First-principles data

a trigonal F6 Ge1 K2(101̄0) slab (No. 164) (film thickness 19.5 Å) was studied in DFT (LDA), where its calculated band gap equals 5.81 eV.
Within DFT-PBE, tetragonal Sb1 Sn1 (No. 123) is found to have a calculated band gap of 0.00 eV. Experimentally, Sb1 Sn1 (phase not stated) has a band gap of 0 eV (a metal, no gap).
beta-Si3N4 (P63/m) was studied in DFT-HSE06, where its calculated band gap equals 5.78 eV. Experimentally, Si3N4 (amorphous) has a band gap of 5.0 eV (stoichiometric).
Within DFT (LDA), the (0001) surface of Ti3AgS3 (P63/mmc) (4.5 Å film) is found to have a calculated band gap of 0.00 eV.
a cubic LiI(110) slab (film thickness 10.5 Å) was studied in DFT (LDA), where its calculated band gap equals 3.44 eV. When bulk LiI (Fm-3m) is measured, the band gap is 5.9 eV.
an alpha-PbF₂(010) slab (film thickness 3.9 Å) was studied in PBE0@PBE, where its calculated band gap equals 6.59 eV. Measurements on bulk PbF2 (cubic, Fm-3m) find a band gap of 5.0 eV.
an orthorhombic Mo2 Ti1(001) slab (No. 69) (film thickness 13.1 Å) was studied in DFT-PBEsol, where its calculated band gap equals 0.00 eV.
Within DFT-PBEsol, LiFeSTe (P3m1) is found to have a calculated band gap of 0.00 eV.
CoNiSi4 (P4/mmm) was studied in WC, where its calculated band gap equals 0.00 eV.
The (110) surface of zinc-blende SiGe (F-43m) (13.8 Å film, hydrogen-capped) was studied in DFT (LDA), where its calculated band gap equals 0.82 eV. In experiments on Si0.5Ge0.5 (alloy, amorphous), the optical gap is 1.43 eV (film, hydrogenated a-Si,Ge:H, about 50 at.% Ge, magnetron sputtered, Tauc plot).
Within DFT-HSE06, tetragonal N2 Sc1 Y1 (No. 123) is found to have a calculated band gap of 1.02 eV.
a cubic Ge1 Ru1(110) slab (No. 221) (film thickness 8.6 Å) was studied in DFT-r2SCAN, where its calculated band gap equals 0.00 eV. Experiment gives bulk Ge1 Ru1 (B20 cubic, P213) a band gap of 0.15 eV (ceramic, electrical resistivity).
Within r2SCAN+D3(BJ)-ATM, rhombohedral As1 Ga1 In1 Sb1 (No. 160) is found to have a calculated band gap of 0.21 eV.
Within DFT (LDA), the (010) surface of Cs2KRbS6 (Cm) (11.4 Å film) is found to have a calculated band gap of 1.33 eV.
A freestanding sheet of monoclinic Pt1 S1 Se1 (No. 11) (3 ML) was studied in PBE+rVV10L, where its calculated band gap equals 0.21 eV.
Within DFT (LDA), a monoclinic C1 Hf2 N3 V2(010) slab (No. 12) (film thickness 4.6 Å) is found to have a calculated band gap of 0.00 eV.
A freestanding sheet of orthorhombic O1 Sn1 (No. 31) (3 ML) was studied in HSE06@PBE, where its calculated band gap equals 2.46 eV. In experiments on O1 Sn1 (P4/nmm), the optical gap is 4.2 eV (nanostructure, 1 layer, electron energy-loss onset).
monoclinic Co1 Ni1 Si8 V2 (No. 12) was studied in DFT-PBEsol, where its calculated band gap equals 0.00 eV.
Within HSE06@PBE, a trigonal Mg1 S1 Se1 Zn1(112̄0) slab (No. 156) (film thickness 4.0 Å) is found to have a calculated band gap of 4.05 eV.
TaMoSe4 (Cm) was studied in LDA (VWN), where its calculated band gap equals 0.00 eV.
Within DFT (LDA), a monoclinic Cu2 Nb1 Ti1(100) slab (No. 10) (film thickness 9.6 Å) is found to have a calculated band gap of 0.00 eV.
Within DFT (LDA), a (100) surface slab of Ge2 Ni1 Pd1 (≈9-Å-thick layer with the outermost Ni substituted by Pt, indices in the ordered crystal's lattice basis) is found to have a calculated band gap of 0.00 eV.
A freestanding sheet of Al5 Ga1 Se6 was studied in PBE0@PBE, where its calculated band gap equals 3.40 eV.
SnSiGe2 (P-4m2) was studied in DFT-r2SCAN, where its calculated band gap equals 0.29 eV.